PET-OMAD-S (machine-learned potential) run on orthorhombic Cd3SeTe2 [C222] finished: Hill shear modulus = 17.95 GPa, Hill-averaged Young's modulus = 48.00 GPa, ν_VRH = 0.337, longitudinal sound velocity v_l (polycrystalline) = 3.345 km/s, shear sound speed (polycrystalline) = 1.660 km/s, Debye temperature from elastic constants = 181.5 K
PET-MAD-S 1.6 (machine-learned potential) run on trigonal C2P2VZr3 [P-3m1] finished: Hill shear modulus = 118.4 GPa, Hill-averaged Young's modulus = 288.7 GPa, elastic tensor component C11 = 287.3 GPa, elastic tensor component C12 = 94.12 GPa, elastic tensor component C13 = 109.4 GPa, elastic tensor component C33 = 348.6 GPa
DFT (PBEsol) run on cubic Cl6Cs2NaTb [Fm-3m] finished: Hill shear modulus = 11.12 GPa, Hill-averaged Young's modulus = 28.41 GPa, elastic tensor component C11 = 43.39 GPa, elastic tensor component C12 = 10.17 GPa, elastic tensor component C44 = 8.46 GPa, highest spin magnetic moment among all atomic sites = 5.780 μB
SevenNet-0 (machine-learned potential) run on trigonal PtY3Zn2 [P-3m1] finished: Hill shear modulus = 21.00 GPa, Hill-averaged Young's modulus = 57.85 GPa, elastic tensor component C11 = 105.5 GPa, elastic tensor component C12 = 64.78 GPa, elastic tensor component C13 = 64.87 GPa, elastic tensor component C33 = 109.4 GPa
SevenNet-l3i5 (machine-learned potential) run on rhombohedral As2SrTl2 [R-3m] finished: Hill shear modulus = 10.61 GPa, Hill-averaged Young's modulus = 28.12 GPa, elastic tensor component C11 = 48.69 GPa, elastic tensor component C12 = 16.95 GPa, elastic tensor component C13 = 16.04 GPa, elastic tensor component C33 = 45.50 GPa
DFT (PBEsol) run on Rb2O [Fm-3m], on the lattice of K2O finished: Hill shear modulus = 17.48 GPa, Hill-averaged Young's modulus = 47.58 GPa, elastic tensor component C11 = 106.8 GPa, elastic tensor component C12 = 32.12 GPa, elastic tensor component C44 = 9.93 GPa
PET-OMAD-S (machine-learned potential) run on monoclinic AgS2Y [C2/m] finished: Hill shear modulus = 19.49 GPa, Hill-averaged Young's modulus = 52.17 GPa, ν_VRH = 0.338, longitudinal sound velocity v_l (polycrystalline) = 4.060 km/s, shear sound speed (polycrystalline) = 2.007 km/s, Debye temperature from elastic constants = 238.0 K
r2SCAN meta-GGA run on orthorhombic BeHg3STe3 [Amm2] finished: Hill shear modulus = 17.64 GPa, Hill-averaged Young's modulus = 47.11 GPa, ν_VRH = 0.336, longitudinal sound velocity v_l (polycrystalline) = 3.147 km/s, shear sound speed (polycrystalline) = 1.566 km/s, Debye temperature from elastic constants = 169.1 K
PET-OMat-S (machine-learned potential) run on Nb2WGe2 [P4/mbm] finished: Hill shear modulus = 82.56 GPa, Hill-averaged Young's modulus = 215.8 GPa, elastic tensor component C11 = 285.7 GPa, elastic tensor component C12 = 161.3 GPa, elastic tensor component C13 = 138.4 GPa, elastic tensor component C33 = 241.9 GPa
PET-OMAD-S (machine-learned potential) run on rock-salt InP [Fm-3m] finished: Hill shear modulus = 37.85 GPa, Hill-averaged Young's modulus = 98.11 GPa, elastic tensor component C11 = 171.4 GPa, elastic tensor component C12 = 34.64 GPa, elastic tensor component C44 = 24.91 GPa, ν_VRH = 0.296 [experiment: InP (F-43m): shear modulus = 34.3 GPa (isotropic average of measured elastic constants), Young's modulus = 86 GPa; InP (zincblende, F-43m): Poisson's ratio = 0.37 (single crystal, 300 K, stress and strain within (111) plane, derived from measured elastic constants, ultrasound velocity)]
MACE-MPA-0 (machine-learned potential) run on rhombohedral Al4GdGe2Ni [R-3m] finished: Hill shear modulus = 39.69 GPa, Hill-averaged Young's modulus = 101.7 GPa, elastic tensor component C11 = 137.8 GPa, elastic tensor component C12 = 47.56 GPa, elastic tensor component C13 = 51.21 GPa, elastic tensor component C33 = 122.5 GPa
MACE-MPA-0 (machine-learned potential) run on monoclinic C3Hf2W2 [C2/m] finished: Hill shear modulus = 107.8 GPa, Hill-averaged Young's modulus = 278.6 GPa, ν_VRH = 0.292, longitudinal sound velocity v_l (polycrystalline) = 5.115 km/s, shear sound speed (polycrystalline) = 2.771 km/s, Debye temperature from elastic constants = 392.9 K
PET-OMat-S (machine-learned potential) run on Zr3Te2Se [R32] finished: Hill shear modulus = 69.51 GPa, Hill-averaged Young's modulus = 171.2 GPa, elastic tensor component C11 = 159.4 GPa, elastic tensor component C12 = 58.19 GPa, elastic tensor component C13 = 78.49 GPa, elastic tensor component C33 = 228.3 GPa
MACE-MPA-0 (machine-learned potential) run on orthorhombic AlIrO4 [Pmmm], Pmmm atomic arrangement with 50% mixed pairs finished: Hill shear modulus = 81.27 GPa, Hill-averaged Young's modulus = 212.9 GPa, Γ-point frequency of the computational cell's topmost phonon branch = 661.4 cm^-1, energy per atom referenced to the I41md atomic arrangement = 42.94 meV per atom, ν_VRH = 0.310, longitudinal sound velocity v_l (polycrystalline) = 6.195 km/s
PET-OMat-S (machine-learned potential) run on tetragonal ordered HfIrCoIn0.5Ga0.5 [I-4] finished: Hill shear modulus = 60.15 GPa, Hill-averaged Young's modulus = 160.9 GPa, Γ-point frequency of the computational cell's topmost phonon branch = 198.5 cm^-1, total energy minus that of the P-4m2 configuration in which 100% of pairs are unlike = 58.69 meV per atom, ν_VRH = 0.338, longitudinal sound velocity v_l (polycrystalline) = 4.254 km/s
PET-OMat-S (machine-learned potential) run on orthorhombic Co4La3LuSn2 [Amm2] finished: Hill shear modulus = 32.09 GPa, Hill-averaged Young's modulus = 83.16 GPa, ν_VRH = 0.296, longitudinal sound velocity v_l (polycrystalline) = 3.674 km/s, shear sound speed (polycrystalline) = 1.979 km/s, Debye temperature from elastic constants = 236.2 K
DFT (PBEsol) run on Na2MgSnCl6 [R3] finished: Hill shear modulus = 11.19 GPa, Hill-averaged Young's modulus = 29.91 GPa, elastic tensor component C11 = 44.65 GPa, elastic tensor component C12 = 23.56 GPa, elastic tensor component C13 = 24.24 GPa
MACE-MPA-0 (machine-learned potential) run on tetragonal GaGeNaSe4 [I-4] finished: Hill shear modulus = 11.74 GPa, Hill-averaged Young's modulus = 29.78 GPa, elastic tensor component C11 = 43.12 GPa, elastic tensor component C12 = 10.67 GPa, elastic tensor component C13 = 16.82 GPa, elastic tensor component C33 = 23.26 GPa
PET-OMAD-S (machine-learned potential) run on trigonal Ge4PbSn [P3m1] finished: Hill shear modulus = 22.21 GPa, Hill-averaged Young's modulus = 57.72 GPa, elastic tensor component C11 = 79.98 GPa, elastic tensor component C12 = 33.40 GPa, elastic tensor component C13 = 28.76 GPa, elastic tensor component C33 = 90.73 GPa
MACE-MPA-0 (machine-learned potential) run on tetragonal O4PtSn [I41md] finished: Hill shear modulus = 69.99 GPa, Hill-averaged Young's modulus = 185.3 GPa, elastic tensor component C11 = 318.0 GPa, elastic tensor component C12 = 31.30 GPa, elastic tensor component C13 = 134.7 GPa, elastic tensor component C33 = 391.3 GPa
PET-MAD-S 1.6 (machine-learned potential) run on rhombohedral ordered Mg0.5Zn0.5In [R-3m] finished: Hill shear modulus = 14.76 GPa, Hill-averaged Young's modulus = 40.02 GPa, elastic tensor component C11 = 58.01 GPa, elastic tensor component C12 = 34.84 GPa, elastic tensor component C13 = 39.20 GPa, elastic tensor component C33 = 83.48 GPa
PET-OMat-S (machine-learned potential) run on BaGe3Te4 [Pm] finished: Hill shear modulus = 13.09 GPa, Hill-averaged Young's modulus = 33.90 GPa, ν_VRH = 0.295, longitudinal sound velocity v_l (polycrystalline) = 2.861 km/s, shear sound speed (polycrystalline) = 1.542 km/s, Debye temperature from elastic constants = 160.3 K
MACE-MPA-0 (machine-learned potential) run on Ca2MgHgBi4 [I-4m2] finished: Hill shear modulus = 11.50 GPa, Hill-averaged Young's modulus = 31.07 GPa, elastic tensor component C11 = 57.15 GPa, elastic tensor component C12 = 30.26 GPa, elastic tensor component C13 = 24.80 GPa, elastic tensor component C33 = 43.79 GPa
PET-OMat-S (machine-learned potential) run on tetragonal FeMnNi5Pt [P4/mmm] finished: Hill shear modulus = 91.84 GPa, Hill-averaged Young's modulus = 213.8 GPa, elastic tensor component C11 = 177.4 GPa, elastic tensor component C12 = 65.00 GPa, elastic tensor component C13 = 72.37 GPa, elastic tensor component C33 = 180.9 GPa